Simulation summary

Formula	Space group	Case	Functional	Remark	top zone-centre optical mode [cm-1]	measured
NiAl2	Immm	under biaxial strain of -2.4% in the (001) plane	r²SCAN	without LO-TO splitting	440	-
Ta2NbC3	I4/mmm	-	PET-OMat-S (machine-learned potential)	without LO-TO splitting	600	-
InGaPAs	Pmm2	+1% biaxial strain in the (100) plane, other dimensions held	GGA-PBE	without LO-TO splitting	299	-
bismuth (Bi)	-	two-dimensional crystal	r²SCAN	without LO-TO splitting	146	-
wurtzite aluminum nitride	-	strained +2.25% in shear between [1-100] and [0001]	GGA-PBEsol	without LO-TO splitting	715	AlN (F-43m): highest zone-centre phonon = 646 cm⁻¹ (film, infrared spectroscopic ellipsometry)
titanium aluminide (TiAl)	P-6m2	-	EAM (force field)	without LO-TO splitting	278	-
ZrGeSi2O8	P3	-	MACE-MPA-0 (machine-learned potential)	without LO-TO splitting	1066	-
SnPtS4	P2/m	under biaxial strain of -1.5% in the (001) plane	PBE+D3(BJ)	without LO-TO splitting	336	-